First-principles data

Formula; Space group; Case; Theory; Remark; Result; experiment
C15 LuRh2; Fd-3m; -; MS2; -; volume 16.8 Å³/atom; volume 16.58 Å³/atom (diffraction)
modified-fluorite RuO2; -; -; vdW-DF-cx; -; magnetic moment 0.00 μB/atom; -
Ba3Zr2S7; P42/mnm; -; DFT-HSE06; -; "lattice constant a 7.097 Å; lattice constant c 25.391 Å"; a = 7.056, c = 25.371 Å (153 K, diffraction)
Ca2CuO3; Immm; -; PBE0; -; "lattice constant a 3.255 Å; lattice constant b 3.770 Å; lattice constant c 12.207 Å"; a = 3.259, b = 3.779, c = 12.239 Å (diffraction, on the paper's own axes)
cubic CdF2; -; structure from r2SCAN relaxation; r2SCAN with independent particles and G0W0's gap, at long wavelengths; -; "refractive index 1.55; birefringence 0.000"; refractive index 1.56 (at 589 nm, 298 K)
monoclinic MnWO4; #13; -; B3LYP; the highest polar mode's; TO phonon at Γ 852 cm⁻¹; -
Pt; Fm-3m; -; AM05; -; lattice constant a 3.908 Å; a = 3.924 Å (cubic)
tetragonal La5Si3; #140; -; DFT-PBE; -; "lattice constant a 8.016 Å; lattice constant c 13.908 Å"; a = 7.976, c = 14.107 Å (diffraction)